Calculated properties

Compound	Space group	Theory	Result	experiment
Li2SrGeS4	I-42m	HSE06	calculated minimum direct energy gap 3.24 eV	optical gap = 3.75 eV (at an unstated temperature, from the absorption edge)
As2 Cs1 Rh2	I4/mmm, No. 139	PBEsol	square-wire resistivity ρ (w = 8 nm, T = 300 K) 34.1 μΩ·cm	-
PdH	P63/mmc	r2SCAN+rVV10	volume 9 Å³ per atom	PdH (Fm-3m): volume = 8.52 Å³/atom (diffraction)
Be1 F4 Li1 Rb1	F4̄3m, No. 216	r2SCAN, of the electrons alone, at long wavelengths	refr. index 1.319; birefringence Δn 0.000	-